At the r2SCAN meta-GGA level, GaSr2Ba (space group P4mm, No. 99) shows an electronic density of states near the Fermi level (within about 0.2 eV) of 0.750 states/eV per atom, an average Fermi velocity of 3.287 10⁵ m/s, an intraband plasma frequency ω_p (isotropic average) of 2.616 eV, an intraband plasma energy for polarisation parallel to the basal plane of 2.759 eV, a c-axis Drude plasma frequency of 2.303 eV and a ρ_0λ averaged over transport directions of 31.79 10⁻¹⁶ Ω m².

At the r2SCAN meta-GGA level, WB (space group Cmcm, No. 63) (on the lattice of CrB) shows an electronic density of states near the Fermi level (within about 0.2 eV) of 0.280 states/eV per atom and an average Fermi velocity of 8.878 10⁵ m/s.

At the r²SCAN+D3(BJ)-ATM level, La2Pd2PBiO2 (space group P4mm) (at 10 GPa) shows an electronic density of states near the Fermi level (within about 0.2 eV) of 0.392 states/eV per atom.

According to r²SCAN+D3(BJ)-ATM, Pt5CdAs (space group P4/mmm, No. 123) (on the lattice of CdPt5P) has an electronic density of states near the Fermi level (within about 0.2 eV) of 0.399 states/eV per atom.

According to r²SCAN+SOC, Mo (space group Fddd, No. 70) has an electronic density of states near the Fermi level (within about 0.2 eV) of 0.690 states/eV per atom and an average Fermi velocity of 5.145 10⁵ m/s.

According to r2SCAN meta-GGA, Co4N (space group Pm-3m) (+3% biaxial strain in the (111) plane, other dimensions held) has an electronic density of states near the Fermi level (within about 0.2 eV) of 0.908 states/eV per atom, a spin polarisation in the vicinity of the Fermi level of -80.11 %, a highest spin moment of any atom of 2.119 μB, a strain energy E_s of 25.84 meV/atom and a direction-averaged in-plane stress σ_ip (positive for tension) of 12.75 GPa. As measured, Co4N (Pm-3m) has an ordered moment of 1.48 μB (film, for Co, 300 K, XMCD).

At the r2SCAN meta-GGA level, Fe2CrCSn (space group P4/mmm) (+3% uniaxial strain along [001]) shows an electronic density of states near the Fermi level (within about 0.2 eV) of 0.682 states/eV per atom, a spin polarisation in the vicinity of the Fermi level of -10.27 %, a highest spin moment of any atom of 2.504 μB and a uniaxial stress σ (positive in tension) of 5.731 GPa.

At the HSE06 hybrid DFT level, Zr3BN (space group R32, No. 155) (on the lattice of Zr3CN) shows an electronic density of states near the Fermi level (within about 0.2 eV) of 0.388 states/eV per atom.

At the DFT (PBEsol) level, TiLaBN (space group P4/nmm, No. 129) shows an electronic density of states near the Fermi level (within about 0.2 eV) of 0.867 states/eV per atom, a spin polarisation in the vicinity of the Fermi level of -2.86 %, a Hill-averaged shear modulus G_H of 64.13 GPa, a VRH-averaged elastic modulus E of 165.1 GPa, a c11 of 194.1 GPa and a c12 of 118.1 GPa.

At the HISS level, SnPtPd2 (space group P4/mmm, No. 123) (-3% biaxial strain in the (001) plane) (remark: doubtful: the average over energy may be far from the value at the Fermi level itself, and can even change the other way) shows an electronic density of states near the Fermi level (within about 0.2 eV) of 0.205 states/eV per atom.

At the BEEF-vdW level, GaZnAu2In (space group P3m1, No. 156) shows an electronic density of states near the Fermi level (within about 0.2 eV) of 0.349 states/eV per atom.

According to DFT (PBEsol), Zn3Si (space group Pmmm) has an electronic density of states near the Fermi level (within about 0.2 eV) of 0.305 states/eV per atom, an average Fermi velocity of 12.61 10⁵ m/s, a Hill-averaged shear modulus G_H of 12.87 GPa, a VRH-averaged elastic modulus E of 36.86 GPa, an intraband plasma frequency ω_p (isotropic average) of 11.20 eV and a ρ_0λ averaged over transport directions of 6.002 10⁻¹⁶ Ω m².

According to mBEEF, Ir2HfSc (space group Cmmm, No. 65) has an electronic density of states near the Fermi level (within about 0.2 eV) of 0.438 states/eV per atom and an average Fermi velocity of 5.602 10⁵ m/s.

At the rev-vdW-DF2 level, NiCuIn4 (space group P4/mmm) shows an electronic density of states near the Fermi level (within about 0.2 eV) of 0.355 states/eV per atom.

According to r²SCAN+SOC, Pb3PtLa (space group I4mm, No. 107) has an electronic density of states near the Fermi level (within about 0.2 eV) of 0.354 states/eV per atom.

At the DFT (PBEsol) level, InGa3NAs3 (space group Pm) (+3% biaxial strain in the (010) plane) shows an electronic density of states near the Fermi level (within about 0.2 eV) of 0.092 states/eV per atom, a strain energy E_s of 17.96 meV/atom and a direction-averaged in-plane stress σ_ip (positive for tension) of 4.467 GPa.

According to GFN1-xTB (tight binding), Ti2ZrSe6 (space group R-3, No. 148) (+1.5% biaxial strain in the (0001) plane) (remark: doubtful: it relaxed to a cell whose proportions differ from the given one's by over 8%) has an electronic density of states near the Fermi level (within about 0.2 eV) of 1.812 states/eV per atom, a strain energy E_s of 3.334 meV/atom and a direction-averaged in-plane stress σ_ip (positive for tension) of 1.395 GPa.

At the r²SCAN+rVV10 level, RuSc2PbO6 (space group R3, No. 146) shows an electronic density of states near the Fermi level (within about 0.2 eV) of 0.147 states/eV per atom, a spin polarisation in the vicinity of the Fermi level of -100 % and a highest spin moment of any atom of 1.268 μB.

According to BEEF-vdW, Rh7Pt (space group Fm-3m) has an electronic density of states near the Fermi level (within about 0.2 eV) of 1.625 states/eV per atom.

At the DFT (PBEsol) level, La2InGa (space group P4/mmm) shows an electronic density of states near the Fermi level (within about 0.2 eV) of 0.640 states/eV per atom, an average Fermi velocity of 3.100 10⁵ m/s, a Hill-averaged shear modulus G_H of 23.74 GPa, a VRH-averaged elastic modulus E of 62.40 GPa, a c11 of 71.84 GPa and a c12 of 45.41 GPa.

According to rVV10, Zn2PdBaSi (space group I4mm, No. 107) (+4.5% shear strain between [110] and [001]) has an electronic density of states near the Fermi level (within about 0.2 eV) of 0.464 states/eV per atom, a strain energy E_s of 4.190 meV/atom and a stress in shear of 1.383 GPa.

At the r2SCAN meta-GGA level, TiNbC2 (space group P4/mmm, No. 123) shows an electronic density of states near the Fermi level (within about 0.2 eV) of 0.305 states/eV per atom, an average Fermi velocity of 6.656 10⁵ m/s, an intraband plasma frequency ω_p (isotropic average) of 6.064 eV, an intraband plasma energy for polarisation parallel to the basal plane of 6.007 eV, a c-axis Drude plasma frequency of 6.174 eV and a ρ_0λ averaged over transport directions of 9.662 10⁻¹⁶ Ω m².

According to DFT-LDA, W3Ti (space group Cmcm, No. 63) has an electronic density of states near the Fermi level (within about 0.2 eV) of 0.821 states/eV per atom.

According to rev-vdW-DF2, InScLuMg (space group F-43m, No. 216) has an electronic density of states near the Fermi level (within about 0.2 eV) of 0.776 states/eV per atom and an average Fermi velocity of 2.963 10⁵ m/s.

At the r²SCAN+SOC level, MoW3 (space group Immm) (-1% biaxial strain in the (010) plane) shows an electronic density of states near the Fermi level (within about 0.2 eV) of 0.423 states/eV per atom, an average Fermi velocity of 7.327 10⁵ m/s, a strain energy E_s of 5.784 meV/atom and a direction-averaged in-plane stress σ_ip (positive for tension) of -5.858 GPa.

At the DFT (PBEsol) level, CuPt4 (space group I4/m, No. 87) shows an electronic density of states near the Fermi level (within about 0.2 eV) of 1.260 states/eV per atom, a Hill-averaged shear modulus G_H of 71.84 GPa, a VRH-averaged elastic modulus E of 197.6 GPa, a c11 of 338.6 GPa, a c12 of 216.3 GPa and a c13 of 237.3 GPa.

According to r²SCAN+rVV10, WTaSe2Te2 (space group P3m1, No. 156) (-0.5% biaxial strain in the (0001) plane) has an electronic density of states near the Fermi level (within about 0.2 eV) of 0.473 states/eV per atom, a strain energy E_s of 0.707 meV/atom and a direction-averaged in-plane stress σ_ip (positive for tension) of -0.928 GPa.

At the HSE06 hybrid DFT level, Cd3TiRh4 (space group P4/mmm) shows an electronic density of states near the Fermi level (within about 0.2 eV) of 0.340 states/eV per atom.

At the AM05 level, RhTi2 (space group I4/mmm, No. 139) (+1% biaxial strain in the (100) plane) shows an electronic density of states near the Fermi level (within about 0.2 eV) of 0.495 states/eV per atom, an average Fermi velocity of 3.972 10⁵ m/s, a strain energy E_s of 2.657 meV/atom and a direction-averaged in-plane stress σ_ip (positive for tension) of 2.997 GPa.

According to r2SCAN meta-GGA, Pd2Au (space group Immm, No. 71) has an electronic density of states near the Fermi level (within about 0.2 eV) of 1.403 states/eV per atom, an average Fermi velocity of 2.757 10⁵ m/s, a Hill-averaged shear modulus G_H of 35.10 GPa, a VRH-averaged elastic modulus E of 98.68 GPa, a Poisson's ratio ν_H in the Hill approximation of 0.406 and a polycrystalline longitudinal sound velocity of 3.927 km/s.

According to WC, Sc2CuO (space group R3m, No. 160) (+3% biaxial strain in the (0001) plane, other dimensions held) has an electronic density of states near the Fermi level (within about 0.2 eV) of 0.766 states/eV per atom and an average Fermi velocity of 2.238 10⁵ m/s.

According to vdW-DF-cx, SnCuPTe (space group R3m, No. 160) (on the lattice of CuSnAsTe) has an electronic density of states near the Fermi level (within about 0.2 eV) of 0.285 states/eV per atom and an average Fermi velocity of 4.029 10⁵ m/s.